Simulation summary

Compound; Space group; Theory; Volume [Å³/atom]; lab value
NbPtSi; Pnma; PET-OMat-S (machine-learned potential); 15.4; volume 15.00 Å³/atom (diffraction)